Calculated properties

Formula & Space group & System & measured & Theory & Remark & Result \\
\hline
Pb$_2$O$_3$ (001) surface & #14 & film 14.4 angstroms in thickness & - & r²SCAN+rVV10 & - & surface energy σ 0.95 J/m² \\
HfTa$_2$Nb$_3$C$_6$ & #156 & N-on-C substitution (site 5 of 6), site fraction 1/24 & - & r²SCAN & - & average DOS within approximately ±0.4 eV of the Fermi level 0.293 states/eV per atom \\
Ir$_2$Co$_3$ & #139 & Pd-on-Ir substitution, site fraction 1/10 & - & r²SCAN & doubtful & substitution energy 0.24 eV \\
VMoN$_2$ (11$\bar{2}$0) surface & #187 & film 4.2 angstroms in thickness & - & HSE06 & - & average DOS within approximately ±0.2 eV of the Fermi level 0.405 states/eV per atom \\
Li2TiTeO6 & R3 & Cd substituting for Li (3-fold site), 1 in 8 & undoped Li2TiTeO6 (Pnn2): band gap = 3.67 eV & r²SCAN & - & computed largest spacing between adjacent energy levels near the Fermi level 2.772 eV; computed energy of the lowest unoccupied state relative to the highest occupied state 0.000 eV \\
In$_3$Al$_3$P$_5$As & #1 & Si-on-In substitution (site 2 of 3), site fraction 1/6 & - & SCAN & - & computed energy of the lowest unoccupied state relative to the highest occupied state 0.000 eV \\
NbMnPd14 & P4/mmm & neutral Pd vacancy (site 2 of 5), 32-atom cell & - & r²SCAN+rVV10 & - & average DOS within approximately ±0.4 eV of the Fermi level 0.954 states/eV per atom; spin polarization near E$_F$ -7.00 %; total magnetization of the cell 10.08 μ_B; maximum local spin moment 4.231 μ_B \\
ScAl$_2$Si & #119 & neutral Sc vacancy, periodic cell with 36 atoms & - & HSEsol & - & average DOS within approximately ±0.4 eV of the Fermi level 0.300 states/eV per atom \\
Hf$_5$ZrN$_5$ & #12 & neutral O interstitial defect, periodic cell with 44 atoms & - & r²SCAN & - & displacement d$_{max}$ of the most displaced host atom 0.103 Å \\
W$_3$SeS$_4$Te & #8 & - & - & PET-OMat-S+D3(BJ) (machine-learned potential) & - & cell volume per atom 19.4 Å^3/atom \\
Sr$_2$Ir$_4$ZnSn$_3$ & #115 & neutral antisite Ir on the Sn sublattice (4-fold site), vs. pure elements, 30 atoms/cell & - & PBEsol & - & formation energy 1.56 eV \\
CsNaPH & P3m1 & (11-20) surface, 20.3 Å film & - & r²SCAN & - & surface energy σ 0.35 J/m² \\
BaZn2AlGe & I4mm & (100) surface, 6.7 Å film & - & HISS+SOC & doubtful: it includes the strain energy of another functional's geometry & surface energy σ 0.86 J/m² \\
α-HoSF (100) surface & - & film 3.7 angstroms in thickness & - & HSE12s & - & ionization potential (IP) 7.11 eV \\
RbLaSiC$_4$N$_8$ & #82 & neutral N vacancy (2-fold site), periodic cell with 30 atoms & - & r²SCAN+rVV10 & - & total magnetization of the cell 1 μ_B; maximum local spin moment 0.193 μ_B \\
spinel ZnGa$_2$O$_4$ & - & Ge-on-Zn substitution, site fraction 1/4 & - & r²SCAN+rVV10 & - & computed largest spacing between adjacent energy levels near the Fermi level 1.478 eV; computed energy of the lowest unoccupied state relative to the highest occupied state 0.974 eV \\
La$_4$SnSe$_3$ (100) surface & #139 & film 12.3 angstroms in thickness & - & PBEsol & - & work function 2.93 eV \\
Ba$_2$PtAl (11$\bar{2}$0) surface & #160 & film 4.4 angstroms in thickness & - & WC & - & work function 1.70 eV \\
IrNiSi & #129 & neutral Ir vacancy, vs. pure elements, 24 atoms/cell & - & MS-B86bl & doubtful: it includes the strain energy of another functional's geometry & formation energy 0.56 eV \\
Ca$_4$AgCuN$_2$ (110) surface & #38 & film 7.1 angstroms in thickness & - & HISS & - & work function 3.40 eV \\
V5W2Cr & I4/mmm & - & - & PBEsol & - & average DOS within approximately ±0.4 eV of the Fermi level 1.105 states/eV per atom \\
Cs$_3$CdH$_5$ & #140 & neutral Cd vacancy, vs. pure elements, 36 atoms/cell & - & HSE06 & - & formation energy 1.25 eV \\
Ba$_2$Mg$_{17}$ & #166 & neutral Ba vacancy, 38-site supercell, μ_Ba at the Ba-rich limit & - & r²SCAN+SOC & doubtful: it includes the strain energy of another functional's geometry & formation energy 2.90 eV \\
SrSiSO$_2$ & #123 & - & - & PBEsol & - & cell volume per atom 13.1 Å^3/atom \\